Benchmark for Er2RuIn (P4/mmm)

### Volume
| source | value | notes |
|---|---|---|
| lab | 22.33 Å³/atom | 293 K, diffraction |
| r2SCAN | 22.28 Å³/atom | calculated |